| formula | symmetry | case | functional | theoretical band gap [eV] | lab value |
|---|---|---|---|---|---|
| ZnTe | P3m1 | - | hybrid DFT (HSE06) | 2.18 | ZnTe (F-43m): band gap 2.39 eV (2 K) |
| trigonal PbCdSSe | P3m1 | on the lattice of PbHgSSe | optB86b-vdW | 1.26 | - |
| rhombohedral AsScSeTe2 | R-3m | - | DD-RSH-CAM+SOC | 0.28 | - |
| InGa3N4 | Pm | - | evGW0@r²SCAN | 2.30 | In0.25Ga0.75N (alloy, wurtzite, P63mc): band gap 2.71 eV (film, spectroscopic ellipsometry) |